Computed values

Formula & Symmetry & System & Functional & Remark & Result & experiment \\
\hline
CoNiGeSi & P2_1 & uniaxial strain ∥ [010]: +3.6% & DFT-PBE & - & average volume per atom 12 Å³/atom & - \\
ScGe2BiO6 & Amm2 & - & SevenNet-0 (machine-learned potential) & without LO-TO splitting & highest Γ-point phonon frequency 600 cm⁻¹ & - \\
Zn6S5Se & P3m1 & under biaxial strain of +1.5% in the (0001) plane & DFT-PBEsol & - & lattice strain Δd/d0 of the (0001) planes -0.939 % & - \\
In3NPAs & Cm & - & MACE-MPA-0 (machine-learned potential) & - & E_form 0.0 eV atom⁻¹ & - \\
InBN2 & P-6m2 & - & DFT (LDA) & - & average DOS within approximately ±0.2 eV of the Fermi level 0.099 states/eV per atom & - \\
NbTe2 & - & two-dimensional (2D) nanosheet & WC & doubtful & workfunction 4.7 eV & - \\
Ta3Nb2C5 & R-3m & under biaxial strain of -0.5% in the (0001) plane & DFT-PBEsol & - & a 3.128 Å; unit-cell parameter c 38.64 Å; ρ_calc 12.00 g/cc; average nearest-neighbor distance ⟨dNN⟩ 2.214 Å; minimum first-shell coordination distance d_min of Nb 2.216 Å; longest Nb–X distance (X = first-shell neighbor) 2.228 Å & - \\
C2GeSi & C2/m & - & PBE+D3 & - & average volume per atom 11 Å³/atom & - \\
V2O3 & R-3m & +1.6% biaxial strain in the (0001) plane & DFT-PBE & - & computed band-gap energy 0.0 eV & unstrained V2O3 (C2/c): band gap = 0.6 eV (at an unstated temperature) \\
In4Ga2N3As3 & Cm & - & PBE+SOC & doubtful: it includes the strain energy of another functional's geometry & E_form 0.0 eV atom⁻¹ & - \\
As3Se2S & P-3m1 & under 10 GPa & DFT-PBEsol & - & average DOS within approximately ±0.2 eV of the Fermi level 0.450 states/eV per atom & - \\
TaW & Cmmm & - & PET-OMAD-S (machine-learned potential) & - & E_form 0.0 eV atom⁻¹ & - \\
thortveitite-type Mg2As2O7 & C2/m & - & DFT-r2SCAN & - & electron band mass 0.42 mₑ & - \\
wurtzite AlN & P63mc & -3% uniaxial strain along [11-20] & DFT-PBE & without LO-TO splitting & highest Γ-point phonon frequency 716 cm⁻¹ & AlN (F-43m): highest zone-centre phonon = 646 cm⁻¹ (film, infrared spectroscopic ellipsometry) \\
La2TiRuO6 & P4/mmm & - & PW91 & doubtful: it includes the strain energy of another functional's geometry & E_form -2.9 eV atom⁻¹ & - \\
rock-salt InN & - & at the lattice parameters of ScN & CHGNet 0.3.0 (machine-learned potential) & - & compression modulus 330 GPa & unstrained InN (rocksalt, Fm-3m): bulk modulus = 170 GPa \\
Bi4S3Te3 & C2/m & - & r²SCAN+D3(BJ) & - & average volume per atom 31 Å³/atom & - \\
Cd3PAs & Pmm2 & - & PET-OMAD-S (machine-learned potential) & - & E_form 0.0 eV atom⁻¹ & - \\
alpha-ZrNCl & Pmmn & - & PBE+D3(BJ) & - & average volume per atom 20 Å³/atom & ZrNCl (R-3m): volume = 17.29 Å³/atom (diffraction) \\
InGaPAs & P3m1 & - & GFN1-xTB (tight binding) & - & average volume per atom 24 Å³/atom & - \\
LiNbO3-type InFeO3 & - & under biaxial strain of +1% in the (11-20) plane & DFT-r2SCAN & not the ground state & lattice strain Δd/d0 of the (11-20) planes -0.824 % & - \\
ZrTaNb2N4 & Pmm2 & -1.2% biaxial strain in the (001) plane & DFT-PBEsol & - & longest Ta–X distance (X = first-shell neighbor) 2.191 Å; lattice strain Δd/d0 of the (001) planes 0.797 % & - \\
chalcopyrite AgGaSe2 & - & - & DFT-PBE & - & computed band-gap energy 0.2 eV & band gap = 1.81 eV (298 K, direct) \\
BaMg2Bi2 & P-3m1 & under biaxial strain of +1.5% in the (0001) plane & DFT-PBE & doubtful & computed band-gap energy 0.4 eV & - \\
Pt4Zn3Ga3 & P2/m & under biaxial strain of +0.8% in the (001) plane & DFT-PBE & - & a 5.337 Å; cell length b 4.291 Å; unit-cell parameter c 7.345 Å; ρ_calc 11.71 g/cc; average nearest-neighbor distance ⟨dNN⟩ 2.549 Å; minimum first-shell coordination distance d_min of Pt 2.509 Å & - \\
Cu3Cd & Pmmm & - & DFT-PBEsol & - & ρ_calc 9.389 g/cc; average nearest-neighbor distance ⟨dNN⟩ 2.538 Å; a 2.904 Å; cell length b 3.055 Å; unit-cell parameter c 6.040 Å; mean bond length between the Cd site and its 12 nearest neighbours 2.800 Å & - \\
SrGa2ZrO6 & R32 & - & DFT-PBE & - & orientationally averaged effective hole mass (harmonic average) 2.198 mₑ & - \\
AlYO3 & P3m1 & - & DFT-PBE & - & frequency of the lowest Γ-point optical mode (negative values denote imaginary frequencies) 129.5 cm⁻¹ & - \\
CuSnAl2S5 & P3m1 & under 8 GPa & DFT (LDA) & - & average DOS within approximately ±0.2 eV of the Fermi level 0.329 states/eV per atom & - \\
In4Se3S & P-6m2 & - & rev-vdW-DF2 & - & total energy with respect to the P3m1-ordered phase 0.064 meV/atom & - \\
Ti6AlBSb & P-6 & - & DFT-PBEsol & - & E_form -0.5 eV atom⁻¹ & - \\
ZrSnSe4 & C2/m & +2% uniaxial strain along [001] & r²SCAN+D3(BJ) & - & average volume per atom 26 Å³/atom & - \\